Within DFT-PBE, CaCdZnS₃ [P3m1] is found to have a lattice parameter a of 4.144 Å, a lattice constant c of 10.35 Å, a theoretical density of 3.387 g/cm³, a mean nearest-neighbour (NN) spacing of 2.487 Å, a shortest Cd nearest-neighbour distance of 2.552 Å and a d_max from Cd to its first coordination shell of 2.553 Å.
Within WC, Nb₂NAsO [P2/m] (at 4 GPa) is found to have an electronic density of states near the Fermi level (within about 0.2 eV) of 0.512 states/eV per atom.
Within PW91, Li8VO6 [R-3] (+2.25% biaxial strain in the (0001) plane, other dimensions held) is found to have a net spin moment of 0.1 Bohr magnetons per atom.
In₆PNAs₄ [Pmm2] was studied in PET-OMat-S (machine-learned potential), where its enthalpy of formation equals -0.1 eV/atom.
MnPtBi [P4₂/mmc] was studied in DFT (r2SCAN), where its net spin moment equals 1.6 Bohr magnetons per atom.
ZrTi₃N₄Cl₄ [Cmm2] was studied in PET-OMat-S+D3(BJ) (machine-learned potential), where its enthalpy of formation equals -1.8 eV/atom.
Within DFT-PBEsol, sulphur [P3₁21] (remark: doubtful) is found to have a lattice parameter a of 4.436 Å.
Within EAM (force field), Pd₂Ni₃ [I4/mmm] is found to have a volume of 13 A^3/atom.
FeS [P4/nmm] (+0.8% biaxial strain in the (001) plane) was studied in DFT (LDA), where its electronic density of states near the Fermi level (within about 0.2 eV) equals 0.544 states/eV per atom, its ⟨vF⟩ equals 2.968 10⁵ m/s, its strain energy Es equals 1.322 meV atom⁻¹ and its avg. in-plane stress (+ = tension) equals 1.802 GPa.
Within DFT (r2SCAN), LaLuSi₂O₇ [C2] (+2.25% shear strain between [100] and [010]) (remark: doubtful) is found to have a mh* (harmonic average over directions) of 1.971 m_0.
W₃MoO₁₂ [Pmm2] (+2.4% uniaxial strain along [010]) was studied in DFT-PBE (remark: doubtful), where its mh* (harmonic average over directions) equals 1.710 m_0.
Measurements on unstrained BaTiO3 (Pm-3m) find a volume of 12.87 Å³/atom (diffraction). Within DFT (r2SCAN), cubic perovskite barium titanium oxide (+1% uniaxial strain along [111]) is found to have a volume of 13 A^3/atom.
Within PW91, ScAlN2 [R-3m] is found to have a volume of 10 A^3/atom.
Within DFT-PBEsol, BaPbHfZrO₆ [Pmmm] is found to have a volume of 14 A^3/atom.
Sr3BAsO3 [P63/mmc] was studied in DFT-PBE, where its bulk modulus B0 equals 54 GPa.
NiPt [P-6m2] (+2.4% uniaxial strain along [0001]) was studied in DFT (r2SCAN), where its volume equals 13 A^3/atom.
Sr₂ScTaO₆ [P4/mmm] was studied in PET-OMAD-S (machine-learned potential) (remark: without LO-TO splitting), where its highest phonon wavenumber at q = 0 (without LO–TO splitting) equals 786 1/cm.
When TiO2 (anatase, I41/amd) is measured, the hole mass is 0.8 m_e. Within LAK, brookite titania [Pbca] is found to have a mh* (harmonic average over directions) of 1.497 m_0.
Within MACE-MPA-0 (machine-learned potential), HfZr₂SiO₈ [I-4] is found to have a lowest q = 0 optical phonon frequency ν_opt (minus sign if imaginary) of 92.50 1/cm.
Pt₂GeSi [Pmc2₁] (+1.5% biaxial strain in the (001) plane) was studied in MACE-MPA-0 (machine-learned potential), where its volume equals 16 A^3/atom.
Within HSE06@PBE, AlB₅N₄P₂ [Amm2] is found to have a computed lowest direct band-gap energy E_dir of 1.268 eV.
Zr₂TaNbN₄ [Pmm2] was studied in DFT-PBEsol, where its computed E_gap equals 0.0 eV.
Within WC, In₃GaAs₄ [R3m] is found to have a volume of 27 A^3/atom.
Within DFT-PBE, a 2D sheet of B₂PN (+1.6% uniaxial strain along a shortest lattice vector, other dimensions held) (remark: doubtful: the differences between the cells may be largely numerical noise or rounding) is found to have an electron effective mass of 0.56 m_0.